First-principles data

K7As3 (P-6m2) was studied in HSE06, where its calculated band gap equals 0.1 eV.
Within r2SCAN, orthorhombic ThNbO₄F (Pnma) is found to have a calculated band gap of 5.0 eV.
triclinic BaSrB₂O₅ (P1̄) was studied in HSE06, where its calculated band gap equals 5.8 eV.
cubic cesium tin oxide (Cs₂Sn₂O₃) (I2₁3) was studied in DD-r2SCANH with spin-orbit coupling, where its calculated band gap equals 2.8 eV.
Within HSE06, BaTe2 (C2/c) is found to have a calculated band gap of 1.0 eV.
monoclinic neodymium lead antimonide (NdPbSb₃) (C2/m) was studied in r2SCAN+rVV10 (remark: 4f levels left out), where its calculated band gap equals 0.0 eV.
hexagonal La-Pt-Al compound LaPtAl (P6̄2m) was studied in r2SCAN, where its calculated band gap equals 0.0 eV.
orthorhombic barium copper telluride (BaCu₂Te₂) (Pnma) was studied in DD-r2SCANH with spin-orbit coupling, where its calculated band gap equals 1.2 eV.
orthorhombic Mn-Fe-Sn compound Mn₂FeSn₃ (Cmmm) was studied in r2SCAN, where its calculated band gap equals 0.0 eV.
Within r2SCAN, cubic cobalt iron antimonide (Co₂FeSb) (Fm3̄m) is found to have a calculated band gap of 0.0 eV.
orthorhombic TiNBr (Pca2₁) was studied in HSE06+D3, where its calculated band gap equals 2.8 eV.
Within HSE06, gahnite (ZnAl₂O₄) is found to have a calculated band gap of 6.0 eV.
KLaThTe4 (I212121) was studied in HSE06, where its calculated band gap equals 1.6 eV.
Within HSE06, rhombohedral Rb-In-Pb compound Rb₅InPb₈ (R3̄m) is found to have a calculated band gap of 0.3 eV.
orthorhombic terbium tin sulfide (Tb₂SnS₅) (Pbam) was studied in HSE06 (remark: 4f levels left out), where its calculated band gap equals 0.9 eV.
Li3PrAs2 (P-3m1) (start: HSE06) was studied in GW (G0W0 from HSE06) (remark: 4f levels left out), where its calculated band gap equals 0.9 eV.
rhombohedral cesium bismuth telluride (CsBiTe₂) (R3̄m) was studied in HSE06, where its calculated band gap equals 1.6 eV.
orthorhombic Y₃O₄Br (Cmcm) was studied in HSE06, where its calculated band gap equals 5.8 eV.
monoclinic cobalt platinum tin selenide (CoPt₃Sn₂Se₁₂) (P2) was studied in r2SCAN+rVV10, where its calculated band gap equals 0.0 eV.
Within r2SCAN, monoclinic hafnium tantalum oxide (Hf₂Ta₂O₉) (P2₁/c) is found to have a calculated band gap of 3.4 eV.
cubic As₂S₃ (P4₁32) was studied in HSE06, where its calculated band gap equals 3.4 eV. Measurements on As2S3 (amorphous) find an optical gap of 2.4 eV (Tauc gap, bulk glass, approximate).
Within r2SCAN+rVV10, tetragonal cadmium arsenide (Cd₃As₂) (P4₂/nmc) is found to have a calculated band gap of 0.0 eV. In the lab, Cd3As2 (I41/acd) shows an optical gap of 0.08 eV (5 K, infrared reflectivity).
Within r2SCAN+D4, orthorhombic POBr₃ (Pnma) is found to have a calculated band gap of 3.6 eV.
hexagonal sodium beryllium phosphide (NaBeP) (P6₃/mmc) was studied in HSEsol, where its calculated band gap equals 2.1 eV.
Within DD-r2SCANH with spin-orbit coupling, alpha-BaAlF₅ is found to have a calculated band gap of 13.3 eV.
RhSCl (P63mc) was studied in r2SCAN+rVV10, where its calculated band gap equals 1.5 eV.
RbAgF6 (R-3) was studied in HSE06, where its calculated band gap equals 3.7 eV.
Within r2SCAN, monoclinic copper gold oxide (Cu₅Au₄O₁₁) (C2) is found to have a calculated band gap of 0.1 eV.
CaFe2O4-type NaV₂O₄ was studied in r2SCAN+U, where its calculated band gap equals 0.7 eV.
monoclinic TlGaS₂ was studied in DD-RSH-CAM with spin-orbit coupling, where its calculated band gap equals 2.4 eV. Experiment gives TlGaS2 (C2/c) a band gap of 2.55 eV (monoclinic layered, 10 K).
rhombohedral Nb₂PTe₂ (R3̄m) was studied in r2SCAN+rVV10, where its calculated band gap equals 0.0 eV.
monoclinic mercury oxide (Hg₂O) (C2/c) was studied in HSE06, where its calculated band gap equals 0.6 eV.